When NiHg₃K₂O₆ (space group R3̄) (temperature: 600, bands: hse06, carriers: electrons, doping: 19) is calculated with perturbation theory (r2SCAN+U), the electronic permittivity, as AMSET was given it is 5.2.

We ran r2SCAN+rVV10 on a (001)-oriented surface of NbTlSe₃ (space group Cmc2₁) and found that its surface energy is 0.28 J/m2.

We ran r²SCAN on NiTaB (space group Pnma) and found that its volume is 10.8 Å³/atom.

When a (100)-oriented surface of RuMgScSb (space group F4̄3m) is calculated with r²SCAN, the work function is 3.65 eV.

When a (110)-oriented surface of In₂CoMg (space group P4₂/mnm) (treated as non-magnetic) is calculated with PBEsol, the surface energy is 1.21 J/m2.

When calcium molybdate (CaMoO₄) (space group I4₁/amd) is calculated with HSE06, the calculated least direct gap is 5.43 eV, the calculated band gap with spin-orbit coupling is 5.43 eV, the density is 3.69 g/cm³ and the energy above competing phases is 18 meV/atom. When CaMoO4 (I41/a) is measured, the band gap is 3.87 eV (powder, optical band gap). When CaMoO4 (powellite (scheelite type), I41/a) is measured, the density is 4.256 g/cm³ (298 K, X-ray density, X-ray diffraction). When CaMoO4 (tetragonal scheelite, I41/a) is measured, the band gap is 3.79 eV (powder, UV-vis diffuse reflectance).

When a (100)-oriented surface of SnONH (space group C2/m) is calculated with r2SCAN+rVV10, the ionization energy is 5.73 eV.

When TiGe₂O₆ (space group P4₂/mnm) (wavelength: 589) is calculated with HSE06 with independent particles, the absorption coefficient at 589 nm on HSE06's bands is 0 per μm, the electronic permittivity by independent particles on HSE06's bands is 4.26 and the Abbe number on HSE06's bands is 29.7.

We ran r2SCAN+rVV10 on IrPt3Cu2Au2As (space group Amm2) and found that its shear modulus is 47 GPa and its Young's modulus is 131 GPa.

We ran G₀W₀@r2SCAN, with spin-orbit coupling where it matters, averaged at 300 K, over all directions on ordered Hf₀.₅Zr₀.₅O₂ (space group P4̄m2) and found that its mean hole mass by G0W0 is 1.84 mₑ.

When NiCs₃O₃ (space group P1̄) is calculated with r2SCAN+U, the bulk modulus is 23 GPa.

When PbK₄Ge₃ (space group I4̄) is calculated with r²SCAN, the calculated band gap is 1.11 eV.